tetragonal bismuthyl chloride by GW (G0W0@PBE) -> computed bandgap energy 3.6 eV [experimental value: band gap = 3.46 eV (matlockite (PbFCl type), single crystal, indirect)]
cubic monostrontium ruthenate in Pm-3m by LAK -> computed bandgap energy 0.0 eV [experimental value: SrRuO3 (phase not stated): band gap = 0 eV (metallic, no gap)]
SnHfO4 in Cmmm, on the lattice of SnGeO4 by DFT (PBEsol) -> low-frequency dielectric constant 16
2H-germanium, ε_biax = -0.75% in the (0001) plane by GFN1-xTB (tight binding) -> lowest zone-centre optic mode frequency (negative when imaginary) 47.20 cm-1
NiFe in Pm-3m by r2SCAN meta-GGA -> net magnetization 1.9 μB per atom [experimental value: Fe0.5Ni0.5 (alloy, Fm-3m): saturation moment per atom = 1.65 μB (magnetisation)]
barium hafnium sulfide in P6_3/mmc by r2SCAN meta-GGA -> E_form -2.1 eV per atom
SrLa2SnO6 in P2_1/c, under an applied pressure of 3 GPa by DFT (PBEsol) -> longest La–neighbour distance in the first coordination sphere 2.575 Å, relative change in volume ΔV/V0 -3.038 %
δ-titanium mononitride by r2SCAN meta-GGA (remark: without LO-TO splitting) -> highest optical phonon frequency at Γ 520 cm-1
NbMo2S3Se3 in P3m1, ε_biax = +2.25% in the (0001) plane by PBE+rVV10L -> electronic DOS in a window of about ±0.2 eV centered on the Fermi energy 0.303 states/eV per atom
V6GeGa in Pm-3 by LAK (remark: doubtful) -> mean atomic volume 14 Å^3/atom
boron monoarsenide, two-dimensional (2D) nanosheet by DFT-LDA -> computed lowest direct bandgap 0.720 eV
Y3BiO4Se2 in Amm2, ε_biax = -1% in the (010) plane by DFT (PBEsol) -> mean atomic volume 17 Å^3/atom